Computed values

Measurements on unstrained In2IrBa (Cmcm) find a volume of 25.71 Å³/atom (diffraction). Calculations on In$_2$IrBa (Cmcm, #63) (-1% biaxial strain in the (001) plane) with DFT (r2SCAN) yield a mean atomic volume of 26.1 Å³/atom. With PBEsol0, we obtain for Hg$_2$PbZn$_3$S$_6$ (P1, #1) a computed min. direct gap of 2.843 eV. Measurements on ScVO4 (I41/amd) find an optical gap of 3.49 eV (77 K, lowest band of the luminescence excitation spectrum). Calculations on scheelite-type scandium orthovanadate with DD-RSH-CAM yield a computed band gap of 4.88 eV. Calculations on C14H10As4 (P-1) with rVV10 (remark: without LO-TO splitting) yield an ω$_{max}$(Γ) of 3110 cm^-1. Calculations on In$_2$Ni$_3$ (P$\bar{3}$m1, #164) with DFT (PBEsol) yield a D(E) averaged from about 0.2 eV below to about 0.2 eV above E$_F$ of 0.802 states/eV per atom. Calculations on AuAlB$_4$ (P6/mmm, #191) (at 6 GPa) with DFT (PBEsol) yield a D(E) averaged from about 0.2 eV below to about 0.2 eV above E$_F$ of 0.129 states/eV per atom. With DFT-LDA, we obtain for C10H8As3O6V (C2) (remark: doubtful: it includes the strain energy of another functional's geometry) a heat of formation of -0.24 eV atom⁻¹. With DFT (PBEsol), we obtain for Cu$_5$S (C2/m, #12) a frequency of the lowest Γ-point optical mode (negative values denote imaginary frequencies) of -86.71 cm^-1.